Simulation summary

Compound  Symmetry  Case  experiment  Method  Result
Bi3Al2Ga  P3m1, No. 156  -  -  DFT-PBEsol  elastic constant C44 18.76 GPa; Poisson's ratio (Hill average) 0.288; longitudinal speed of sound in a polycrystal 3.302 km/s; transverse speed of sound in a polycrystal 1.801 km/s; elastic Debye temperature 188.5 K
Sn2PbSrK2O7  P3, No. 143  -  -  DFT-r2SCAN  calculated smallest direct gap 3.292 eV
SeF6  Im-3m  at 6 GPa  -  r2SCAN+D3(BJ)  volume 12.5 Å³/atom
CuSi  P63/mmc  -  -  DFT-HSE06  calculated band gap 0.00 eV
CaAgAs  P-6m2  -  -  WC  density of states within about 0.2 eV of the Fermi level 0.248 states/eV per atom; mean Fermi velocity 3.934 10⁵ m/s; energy relative to the P63mc structure 91.68 meV/atom
Mn2FeGa  P4/mmm  -  Mn2FeGa (tetragonal Heusler (D0_22-type), I4/mmm): saturation moment per atom 0.1775 μB (5 K, magnetometry)  rMS-RPBEl  net magnetic moment 1.78 μB/atom
gallium sesquiselenide  P6_1, No. 169  -  Ga2Se3 (α, sphalerite, F-43m): smallest direct gap 2.1 eV  SG4  calculated smallest direct gap 0.950 eV
Pd4RuFe3Sc8  I4/mmm, No. 139  -0.5% axial strain in the [001] direction  -  DFT-r2SCAN  lattice constant a 6.437 Å; lattice constant c 12.73 Å; density 6.633 g/cm³; mean distance to the nearest neighbour 2.739 Å; shortest distance from Pd to its first shell of neighbours 2.825 Å; longest distance from Pd to its first shell of neighbours 3.219 Å
Ag2YAl  Fm-3m, No. 225  -  -  DFT-PBEsol  volume 19.1 Å³/atom
TiTaP  Pnma, No. 62  -  -  PET-OMat-S (machine-learned potential)  volume 15.0 Å³/atom
BaLaFeSnO6  Pc  on the lattice of SrLaFeSnO6  -  DFT-r2SCAN  net magnetic moment 0.50 μB/atom
La2Mn4RhB4  Fmmm  -  -  DFT-r2SCAN  volume 13.5 Å³/atom